Calculated properties

We ran PBEsol on CrB-type niobium monoboride (#63) ((010)-plane biaxial strain: +4.5%) and found that its calculated band gap is 0.00 eV. Experimentally, unstrained NbB (Cmcm) has a band gap of 0 eV (a metal, no gap).
When InNbO4 (P2/c) is calculated with DD-r2SCANH, the calculated band gap is 5.55 eV.
When Co3Al (#225) is calculated with PBEsol+SOC, the calculated band gap is 0.00 eV.
We ran ωB97X on HgZnSSe (#156) and found that its calculated band gap is 4.99 eV.
We ran HSEsol on ordered ZnS0.375Se0.625 (#160) and found that its calculated band gap is 2.45 eV.
When ordered GaSb0.75As0.25 (#160) is calculated with PBEsol, the calculated band gap is 0.00 eV. In experiments on GaSb0.75As0.25 (alloy, F-43m), the band gap is 0.68 eV (polycrystal, 300 K, optical).
We ran HSE06 on Mg2CdO3 (Immm) and found that its calculated band gap is 3.28 eV.
We ran HSE06 on CdZn4SeTe4 (#160) ((10-10)-plane biaxial strain: -1.2%) and found that its calculated band gap is 1.25 eV.
When rock-salt calcia (P = 8 GPa) is calculated with CAM-B3LYP, the calculated band gap is 8.53 eV. Experiment gives CaO (Fm-3m) at ambient pressure a band gap of 6.9 eV (direct, optical).
When Si2Sn (#129) is calculated with vdW-DF-cx, the calculated band gap is 0.00 eV.
We ran rVV10 on Ta4Mo3 (P6/mmm) and found that its calculated band gap is 0.00 eV.
When TiNiCuAl (F-43m) is calculated with r2SCAN+rVV10, the calculated band gap is 0.00 eV.
When Zn2TiGeO6 (#146) is calculated with rev-vdW-DF2, the calculated band gap is 2.53 eV.
When β-gallium monosulfide (under uniaxial strain of +2% in the [11-20] direction) is calculated with HSE06+D3, the calculated band gap is 2.34 eV. In the lab, unstrained GaS (P63/mmc) shows a band gap of 2.5 eV.
We ran HSE06 on SrGa4O7 (#15) (under uniaxial strain of -0.75% in the [010] direction) and found that its calculated band gap is 4.41 eV.
When Sr6AlFeO2 (#225) is calculated with N12, the calculated band gap is 0.00 eV.
When Sr3OSe2 (P-3m1) (on the lattice of Sr3OS2) is calculated with DD-r2SCANH, the calculated band gap is 3.39 eV.
We ran LDA on HfTi3P4 (Pm-3m) (on the lattice of HfZr3P4) and found that its calculated band gap is 0.00 eV.
When CuGaSeS (#9) is calculated with PBEsol+U, the calculated band gap is 0.85 eV. In experiments on CuGaSeS (I-42d), the optical gap is 1.92 eV (temperature not clearly stated, probably 77 K, absorption).
When Mg3CdTeS3 (#160) is calculated with N12-SX, the calculated band gap is 2.68 eV.
We ran TPSSh on K2Sb2STe2Se (#1) and found that its calculated band gap is 1.68 eV.
When Ag2Al5 (#12) (same cell size and shape as Co2Al5) is calculated with HISS, the calculated band gap is 0.00 eV.
When CaLuRh2 (P4/mmm) is calculated with HSE06, the calculated band gap is 0.00 eV.
When Mo3Rh2Co (#187) (P = 8 GPa) is calculated with HSE06, the calculated band gap is 0.00 eV.
When HGaO2 (#36) is calculated with MN15, the calculated band gap is 7.20 eV. Experimentally, HGaO2 (α, orthorhombic, Pnma) has an optical gap of 5.27 eV (direct allowed, sol-gel film on quartz annealed at 300 C, UV-VIS absorption).
When Ge3HfO8 (Cmmm) is calculated with r2SCAN, the calculated band gap is 2.67 eV.
When K2SCl4IBr (#79) is calculated with LDA, the calculated band gap is 1.56 eV.
We ran HSE06+D3(BJ) on TiPtS2Se2 (#156) (under uniaxial strain of -1% in the [1-100] direction) and found that its calculated band gap is 0.21 eV.
We ran HSEsol on Y6MoO12 (R-3) (+3% uniaxial strain along [11-20], other dimensions held) and found that its calculated band gap is 3.65 eV.
When Ba2BiNbO6 (#148) ((0001)-plane biaxial strain: -1%) is calculated with MS1, the calculated band gap is 2.29 eV. Measurements on Ba2BiNbO6 (double perovskite, R-3) find a band gap of 2.8 eV (film, 300 K, UV-vis-NIR absorption).
We ran RS-DDH+SOC on Sr2HfO4 (#55) and found that its calculated band gap is 5.88 eV.
We ran HSE12s on Hf2ZrPt3Ni3Zn3 (Imm2) and found that its calculated band gap is 0.00 eV.